Computed values

## CaCdO2 (P4/mmm)
Boltzmann equation in r2SCAN results
off-diagonal share of the lattice thermal conductivity at 300 K from r2SCAN Boltzmann transport: 2.12 %
max/min LTC anisotropy at 300 K (DFT-r2SCAN + BTE): 1.16
r2SCAN BTE phonon thermal conductivity κph in the direction of poorest heat conduction at 300 K: 10.81 W m-1 K-1
mean relative phonon linewidth at 300 K (BTE, r2SCAN): 4.08 %
average lattice thermal conductivity at 300 K (r2SCAN): 12.0 W m-1 K-1

## orthorhombic CaO3 (Aea2)
Boltzmann equation in r2SCAN results
off-diagonal share of the lattice thermal conductivity at 300 K from r2SCAN Boltzmann transport: 13.38 %
max/min LTC anisotropy at 300 K (DFT-r2SCAN + BTE): 1.14
r2SCAN BTE phonon thermal conductivity κph in the direction of poorest heat conduction at 300 K: 2.76 W m-1 K-1
mean relative phonon linewidth at 300 K (BTE, r2SCAN): 5.71 %
average lattice thermal conductivity at 300 K (r2SCAN): 3 W m-1 K-1

## TlGaO2 (Ima2)
Boltzmann equation in r2SCAN results
off-diagonal share of the lattice thermal conductivity at 300 K from r2SCAN Boltzmann transport: 16.51 %
max/min LTC anisotropy at 300 K (DFT-r2SCAN + BTE): 1.06
r2SCAN BTE phonon thermal conductivity κph in the direction of poorest heat conduction at 300 K: 1.62 W m-1 K-1
mean relative phonon linewidth at 300 K (BTE, r2SCAN): 4.62 %
r2SCAN BTE lattice thermal conductivity at 300 K, averaged over x, y and z: 1.66 W m-1 K-1

## orthorhombic Ca3MgTe4 (Cmmm)
Boltzmann equation in r2SCAN results
off-diagonal share of the lattice thermal conductivity at 300 K from r2SCAN Boltzmann transport: 5.46 %
max/min LTC anisotropy at 300 K (DFT-r2SCAN + BTE): 1.13
lowest directional κL at 300 K (r2SCAN): 3.50 W m-1 K-1
mean relative phonon linewidth at 300 K (BTE, r2SCAN): 5.01 %
r2SCAN BTE lattice thermal conductivity at 300 K, averaged over x, y and z: 3.73 W m-1 K-1

## chalcopyrite MgSnAs2
Boltzmann equation in r2SCAN results
off-diagonal share of the lattice thermal conductivity at 300 K from r2SCAN Boltzmann transport: 0.81 %
max/min LTC anisotropy at 300 K (DFT-r2SCAN + BTE): 1.06
r2SCAN BTE phonon thermal conductivity κph in the direction of poorest heat conduction at 300 K: 13.70 W m-1 K-1
mean relative phonon linewidth at 300 K (BTE, r2SCAN): 0.70 %
average lattice thermal conductivity at 300 K (r2SCAN): 14.0 W m-1 K-1

## trigonal In2Ga4O9 (P-3c1)
Boltzmann equation in r2SCAN results
off-diagonal share of the lattice thermal conductivity at 300 K from r2SCAN Boltzmann transport: 10.04 %
max/min LTC anisotropy at 300 K (DFT-r2SCAN + BTE): 1.37
lowest directional κL at 300 K (r2SCAN): 6.35 W m-1 K-1
mean relative phonon linewidth at 300 K (BTE, r2SCAN): 2.33 %
r2SCAN BTE lattice thermal conductivity at 300 K, averaged over x, y and z: 7.13 W m-1 K-1

## Zn4Se3S (R3m)
Boltzmann equation in r2SCAN+rVV10 results
off-diagonal share of the lattice thermal conductivity at 300 K from r2SCAN Boltzmann transport: 1.63 %
max/min LTC anisotropy at 300 K (DFT-r2SCAN + BTE): 1.12
r2SCAN BTE phonon thermal conductivity κph in the direction of poorest heat conduction at 300 K: 14.90 W m-1 K-1
mean relative phonon linewidth at 300 K (BTE, r2SCAN): 1.40 %
r2SCAN BTE lattice thermal conductivity at 300 K, averaged over x, y and z: 16.08 W m-1 K-1

## magnesium metagermanate ilmenite
Boltzmann equation in r2SCAN results
off-diagonal share of the lattice thermal conductivity at 300 K from r2SCAN Boltzmann transport: 2.17 %
κph anisotropy (most conductive over least conductive direction) at T = 300 K in r2SCAN: 1.26
lowest directional κL at 300 K (r2SCAN): 14.44 W m-1 K-1
mean phonon Γ/ω (r2SCAN, 300 K): 1.2 %
r2SCAN BTE lattice thermal conductivity at 300 K, averaged over x, y and z: 16.96 W m-1 K-1

## Mg2Al4Si5O18 (Cccm)
Boltzmann equation in r2SCAN results
off-diagonal share of the lattice thermal conductivity at 300 K from r2SCAN Boltzmann transport: 11.69 %
mean relative phonon linewidth at 300 K (BTE, r2SCAN): 1.39 %

## hexagonal Ca3(BO3)As (P63/mmc)
Boltzmann equation in r2SCAN results
off-diagonal share of the lattice thermal conductivity at 300 K from r2SCAN Boltzmann transport: 8.58 %
κph anisotropy (most conductive over least conductive direction) at T = 300 K in r2SCAN: 1.11
lowest directional κL at 300 K (r2SCAN): 3.05 W m-1 K-1
mean phonon Γ/ω (r2SCAN, 300 K): 2.7 %
r2SCAN BTE lattice thermal conductivity at 300 K, averaged over x, y and z: 3.16 W m-1 K-1

## tetragonal MgBeTe2 (I-42d)
Boltzmann equation in r2SCAN+rVV10 results
off-diagonal share of the lattice thermal conductivity at 300 K from r2SCAN Boltzmann transport: 1.00 %
max/min LTC anisotropy at 300 K (DFT-r2SCAN + BTE): 1.13
r2SCAN BTE phonon thermal conductivity κph in the direction of poorest heat conduction at 300 K: 14.19 W m-1 K-1
mean relative phonon linewidth at 300 K (BTE, r2SCAN): 0.50 %
r2SCAN BTE lattice thermal conductivity at 300 K, averaged over x, y and z: 15.38 W m-1 K-1

## orthorhombic Pb3GeO8 (Immm)
Boltzmann equation in r2SCAN results
off-diagonal share of the lattice thermal conductivity at 300 K from r2SCAN Boltzmann transport: 6.33 %
mean relative phonon linewidth at 300 K (BTE, r2SCAN): 3.06 %

## CdIn2GeN4 (I-42m)
Boltzmann equation in r2SCAN+rVV10 results
off-diagonal share of the lattice thermal conductivity at 300 K from r2SCAN Boltzmann transport: 0.33 %
max/min LTC anisotropy at 300 K (DFT-r2SCAN + BTE): 1.13
r2SCAN BTE phonon thermal conductivity κph in the direction of poorest heat conduction at 300 K: 33.77 W m-1 K-1
mean relative phonon linewidth at 300 K (BTE, r2SCAN): 0.51 %
r2SCAN BTE lattice thermal conductivity at 300 K, averaged over x, y and z: 36.66 W m-1 K-1

## wakefieldite (yttrium vanadate)
Boltzmann equation in r2SCAN results
off-diagonal share of the lattice thermal conductivity at 300 K from r2SCAN Boltzmann transport: 5.04 %
max/min LTC anisotropy at 300 K (DFT-r2SCAN + BTE): 1.41
r2SCAN BTE phonon thermal conductivity κph in the direction of poorest heat conduction at 300 K: 8.04 W m-1 K-1
mean relative phonon linewidth at 300 K (BTE, r2SCAN): 1.89 %
average lattice thermal conductivity at 300 K (r2SCAN): 9.13 W m-1 K-1
measured: thermal conductivity = 8.9 W/(m K) (in the basal plane, 295 K, quasi-one-dimensional flash method)

## tetragonal CdIn2SiAs4 (I-42m)
Boltzmann equation in r2SCAN+rVV10 results
off-diagonal share of the lattice thermal conductivity at 300 K from r2SCAN Boltzmann transport: 0.96 %
max/min LTC anisotropy at 300 K (DFT-r2SCAN + BTE): 1.14
r2SCAN BTE phonon thermal conductivity κph in the direction of poorest heat conduction at 300 K: 7.89 W m-1 K-1
mean relative phonon linewidth at 300 K (BTE, r2SCAN): 0.95 %
r2SCAN BTE lattice thermal conductivity at 300 K, averaged over x, y and z: 8.62 W m-1 K-1

## tetragonal Be2SnGeSb4 (I-4)
Boltzmann equation in r2SCAN results
off-diagonal share of the lattice thermal conductivity at 300 K from r2SCAN Boltzmann transport: 0.22 %
κph anisotropy (most conductive over least conductive direction) at T = 300 K in r2SCAN: 1.09
lowest directional κL at 300 K (r2SCAN): 21.34 W m-1 K-1
mean phonon Γ/ω (r2SCAN, 300 K): 0.5 %
r2SCAN BTE lattice thermal conductivity at 300 K, averaged over x, y and z: 22.63 W m-1 K-1

## K2HgSnSe4 (I-42m)
Boltzmann equation in r2SCAN+rVV10 results
off-diagonal share of the lattice thermal conductivity at 300 K from r2SCAN Boltzmann transport: 13.98 %
max/min LTC anisotropy at 300 K (DFT-r2SCAN + BTE): 2.24
r2SCAN BTE phonon thermal conductivity κph in the direction of poorest heat conduction at 300 K: 0.57 W m-1 K-1
mean relative phonon linewidth at 300 K (BTE, r2SCAN): 5.36 %
r2SCAN BTE lattice thermal conductivity at 300 K, averaged over x, y and z: 0.81 W m-1 K-1

## tetragonal cadmium silicon diphosphide (CdSiP2) (I-42d)
Boltzmann equation in r2SCAN results
off-diagonal share of the lattice thermal conductivity at 300 K from r2SCAN Boltzmann transport: 0.74 %
max/min LTC anisotropy at 300 K (DFT-r2SCAN + BTE): 1.09
r2SCAN BTE phonon thermal conductivity κph in the direction of poorest heat conduction at 300 K: 12.00 W m-1 K-1
mean relative phonon linewidth at 300 K (BTE, r2SCAN): 0.82 %
average lattice thermal conductivity at 300 K (r2SCAN): 12.72 W m-1 K-1
measured: thermal conductivity = 13.6 W/(m K) (295 K)

## rhombohedral Gd6TeO12 (R-3)
Boltzmann equation in r2SCAN results
off-diagonal share of the lattice thermal conductivity at 300 K from r2SCAN Boltzmann transport: 7.00 %
mean phonon Γ/ω (r2SCAN, 300 K): 1.9 %

## tetragonal Mg2HgZn2Se5 (I-4m2)
Boltzmann equation in r2SCAN results
off-diagonal share of the lattice thermal conductivity at 300 K from r2SCAN Boltzmann transport: 4.31 %
max/min LTC anisotropy at 300 K (DFT-r2SCAN + BTE): 2.59
r2SCAN BTE phonon thermal conductivity κph in the direction of poorest heat conduction at 300 K: 1.31 W m-1 K-1
mean relative phonon linewidth at 300 K (BTE, r2SCAN): 2.34 %
average lattice thermal conductivity at 300 K (r2SCAN): 2.7 W m-1 K-1

## tetragonal ordered AlSb0.5P0.5 (I-42d)
Boltzmann equation in r2SCAN+rVV10 results
off-diagonal share of the lattice thermal conductivity at 300 K from r2SCAN Boltzmann transport: 0.00 %
max/min LTC anisotropy at 300 K (DFT-r2SCAN + BTE): 1.08
r2SCAN BTE phonon thermal conductivity κph in the direction of poorest heat conduction at 300 K: 30.23 W m-1 K-1
mean relative phonon linewidth at 300 K (BTE, r2SCAN): 0.40 %
r2SCAN BTE lattice thermal conductivity at 300 K, averaged over x, y and z: 31.93 W m-1 K-1

## Li3As (P63/mmc)
Boltzmann equation in r2SCAN+rVV10 results
remark: relaxed again to a volume 10% larger than its try's
off-diagonal share of the lattice thermal conductivity at 300 K from r2SCAN Boltzmann transport: 10.09 %
max/min LTC anisotropy at 300 K (DFT-r2SCAN + BTE): 1.03
r2SCAN BTE phonon thermal conductivity κph in the direction of poorest heat conduction at 300 K: 3.44 W m-1 K-1
mean relative phonon linewidth at 300 K (BTE, r2SCAN): 6.21 %
r2SCAN BTE lattice thermal conductivity at 300 K, averaged over x, y and z: 3.50 W m-1 K-1

## tetragonal ordered Mg0.5Cd0.5Te (P-4m2)
Boltzmann equation in r2SCAN+rVV10 results
off-diagonal share of the lattice thermal conductivity at 300 K from r2SCAN Boltzmann transport: 0.90 %
max/min LTC anisotropy at 300 K (DFT-r2SCAN + BTE): 1.14
r2SCAN BTE phonon thermal conductivity κph in the direction of poorest heat conduction at 300 K: 4.85 W m-1 K-1
r2SCAN+vdW average phonon linewidth-to-frequency ratio at 300 K: 1.3 %
r2SCAN BTE lattice thermal conductivity at 300 K, averaged over x, y and z: 5.29 W m-1 K-1

## monoclinic CuAlTeSe (Cc)
Boltzmann equation in r2SCAN results
off-diagonal share of the lattice thermal conductivity at 300 K from r2SCAN Boltzmann transport: 1.27 %
max/min LTC anisotropy at 300 K (DFT-r2SCAN + BTE): 1.17
r2SCAN BTE phonon thermal conductivity κph in the direction of poorest heat conduction at 300 K: 6.10 W m-1 K-1
mean relative phonon linewidth at 300 K (BTE, r2SCAN): 1.55 %
average lattice thermal conductivity at 300 K (r2SCAN): 6.6 W m-1 K-1

## orthorhombic AgInSnS4 (Imma)
Boltzmann equation in r2SCAN+rVV10 results
off-diagonal share of the lattice thermal conductivity at 300 K from r2SCAN Boltzmann transport: 8.63 %
max/min LTC anisotropy at 300 K (DFT-r2SCAN + BTE): 1.26
r2SCAN BTE phonon thermal conductivity κph in the direction of poorest heat conduction at 300 K: 2.05 W m-1 K-1
mean relative phonon linewidth at 300 K (BTE, r2SCAN): 2.85 %
r2SCAN BTE lattice thermal conductivity at 300 K, averaged over x, y and z: 2.37 W m-1 K-1
r²SCAN+rVV10 κl,avg at T = 300 K and grain size d = 20 nm: 1.05 W m-1 K-1

## orthorhombic Bi2TiO5 (Cmc21)
Boltzmann equation in r2SCAN results
off-diagonal share of the lattice thermal conductivity at 300 K from r2SCAN Boltzmann transport: 35.58 %
max/min LTC anisotropy at 300 K (DFT-r2SCAN + BTE): 1.39
r2SCAN BTE phonon thermal conductivity κph in the direction of poorest heat conduction at 300 K: 1.12 W m-1 K-1
mean relative phonon linewidth at 300 K (BTE, r2SCAN): 6.10 %
average lattice thermal conductivity at 300 K (r2SCAN): 1.33 W m-1 K-1

## tetragonal Sr3Ta2O8 (I41/a)
Boltzmann equation in r2SCAN results
off-diagonal share of the lattice thermal conductivity at 300 K from r2SCAN Boltzmann transport: 30.03 %
mean phonon Γ/ω (r2SCAN, 300 K): 3.0 %

## hexagonal CsHoTe2 (P63/mmc)
Boltzmann equation in r2SCAN+rVV10 results
off-diagonal share of the lattice thermal conductivity at 300 K from r2SCAN Boltzmann transport: 4.00 %
maximum-to-minimum directional phonon thermal conductivity ratio at 300 K from vdW-corrected r²SCAN: 1.46
minimum over directions of the lattice thermal conductivity (LTC) at 300 K using r²SCAN with a dispersion correction: 1.56 W m-1 K-1
r2SCAN+vdW average phonon linewidth-to-frequency ratio at 300 K: 1.4 %
r2SCAN BTE lattice thermal conductivity at 300 K, averaged over x, y and z: 2.04 W m-1 K-1

## rhombohedral boron monoselenide (BSe) (R-3m)
Boltzmann equation in r2SCAN+rVV10 results
off-diagonal share of the lattice thermal conductivity at 300 K from r2SCAN Boltzmann transport: 0.10 %
mean relative phonon linewidth at 300 K (BTE, r2SCAN): 0.15 %
direction-averaged lattice thermal conductivity κL at 300 K from dispersion-corrected r2SCAN: 78.0 W m-1 K-1

## ferroelectric barium aluminum oxide
Boltzmann equation in r2SCAN results
off-diagonal share of the lattice thermal conductivity at 300 K from r2SCAN Boltzmann transport: 66.18 %
κph anisotropy (most conductive over least conductive direction) at T = 300 K in r2SCAN: 2.29
lowest directional κL at 300 K (r2SCAN): 0.98 W m-1 K-1
mean phonon Γ/ω (r2SCAN, 300 K): 5.5 %
r2SCAN BTE lattice thermal conductivity at 300 K, averaged over x, y and z: 1.41 W m-1 K-1

## tetragonal CaGaAlSe4 (I-4)
Boltzmann equation in r2SCAN+rVV10 results
off-diagonal share of the lattice thermal conductivity at 300 K from r2SCAN Boltzmann transport: 27.00 %
max/min LTC anisotropy at 300 K (DFT-r2SCAN + BTE): 1.83
r2SCAN BTE phonon thermal conductivity κph in the direction of poorest heat conduction at 300 K: 0.46 W m-1 K-1
mean relative phonon linewidth at 300 K (BTE, r2SCAN): 7.80 %
direction-averaged lattice thermal conductivity κL at 300 K from dispersion-corrected r2SCAN: 0.72 W m-1 K-1

## CdZnSeS (R3m)
Boltzmann equation in r2SCAN+rVV10 results
off-diagonal share of the lattice thermal conductivity at 300 K from r2SCAN Boltzmann transport: 1.00 %
max/min LTC anisotropy at 300 K (DFT-r2SCAN + BTE): 1.19
r2SCAN BTE phonon thermal conductivity κph in the direction of poorest heat conduction at 300 K: 8.50 W m-1 K-1
mean relative phonon linewidth at 300 K (BTE, r2SCAN): 1.20 %
direction-averaged lattice thermal conductivity κL at 300 K from dispersion-corrected r2SCAN: 9.5 W m-1 K-1